| compound | space group | case | functional | result | experiment |
|---|---|---|---|---|---|
| TlAlF₄ | P4/mmm, #123 | - | r²SCAN+rVV10 | volume per atom 13.7 Å^3/atom | volume 13.87 Å³/atom (diffraction) |
| TmCuAl | P6̄2m, #189 | - | r2SCAN | volume per atom 18.2 Å^3/atom | - |
| TlPdCrF₆ | F4̄3m, #216 | - | r²SCAN+U | calculated smallest direct gap 1.89 eV | - |
| TiCoB₄ | Cmmm, #65 | - | PBE | crystal density 5.11 g/cc; energy relative to competing phases 128 meV per atom; cohesive energy 6.42 eV/atom; total density of states (TDOS) at EF 0.46 per eV per atom | - |
| RbLiP2O6 | C2 | - | r2SCAN | heat of formation -2.43 eV/atom | - |
| UNiSi | Pnma, #62 | - | r2SCAN | site magnetic moment (max.) 2.01 μB; magnetic polarization J 0.00 T; Fermi-level spin polarization magnitude 0.0 %; E(lowest non-FM order) − E(FM) -16 meV per magnetic atom | - |
| MgAgAl | Cmcm, #63 | - | r2SCAN | rigidity modulus 39.9 GPa; modulus of elasticity 103 GPa | - |
| InCrF₅ | P1̄, #2 | - | r²SCAN+U+rVV10 | heat of formation -2.73 eV/atom | - |
| KEuS2 | R-3m | - | PBE | magnetic moment 1.50 μB/atom | - |
| Na₂SiO₃ | Cmc2₁, #36 | - | r²SCAN+rVV10 | crystal density 2.68 g/cc; energy relative to competing phases -47 meV per atom; cohesive energy 5.19 eV/atom | density 2.614 g/cm³ |
| LiGd2Os | Fm-3m | - | PBEsol | PBEsol Eg of the non-f bands at the Hubbard-I valence 0.0 eV | - |
| RbBaInTe₃ | Cmcm, #63 | - | PBE | calculated band gap 0.70 eV | - |
| ScNi₄B₂ | P4₂/mnm, #136 | double counting: fixed, kelvin: 600 | PBEsol+DMFT at 600 K with a fixed double counting, paramagnetic | DMFT bandgap Eg in the PM phase 0.0 eV; DFT+DMFT mass enhancement factor 1.2; coefficient of the T-linear electronic heat capacity per formula unit in DMFT 8.3 mJ/(mol K²); largest screened local moment along one axis from paramagnetic DMFT 0.0 μB; max. local √⟨m_z²⟩ (DMFT) 1.05 μB | - |
| Na₃NbSe₄ | I4̄3m, #217 | - | PBE | volume per atom 26.5 Å^3/atom | - |
| Tl3PbF5 | P4/nmm | - | r²SCAN+rVV10 | bulk modulus B0 24 GPa | - |
| Ni₇Cu₂Al₅ | R3̄m, #166 | - | PBE | bulk modulus B0 162 GPa | - |